DFT results

When NbW (Pm-3m, No. 221) is calculated with DFT (r2SCAN), the V/N is 16.8 A^3/atom.
We ran DFT (r2SCAN) on Li2Ti3ReSi3 (Amm2, No. 38) and found that its V/N is 14.4 A^3/atom.
We ran DFT (r2SCAN) on Ag2GeS3 (Cmc21, No. 36) and found that its V/N is 22.4 A^3/atom. In the lab, it shows a volume of 22.06 Å³/atom (diffraction).
When K4Sc2Si2O9 (C2, No. 5) is calculated with DFT (r2SCAN), the V/N is 17.7 A^3/atom.
We ran r2SCAN+rVV10 on LuCl3 (lutetium chloride) (Fm-3m, No. 225) and found that its V/N is 19.6 A^3/atom.
We ran r2SCAN+rVV10 on KNaBe2F6 (C2/c, No. 15) and found that its V/N is 12.0 A^3/atom.
When Ca2NiIrN2 (I4/mmm, No. 139) is calculated with r2SCAN+rVV10, the V/N is 15.5 A^3/atom.
When BaTiO3 (barium titanate) (I4cm, No. 108) is calculated with DFT (r2SCAN), the V/N is 13.0 A^3/atom. Measurements on BaTiO3 (R3m) find a volume of 12.83 Å³/atom (diffraction).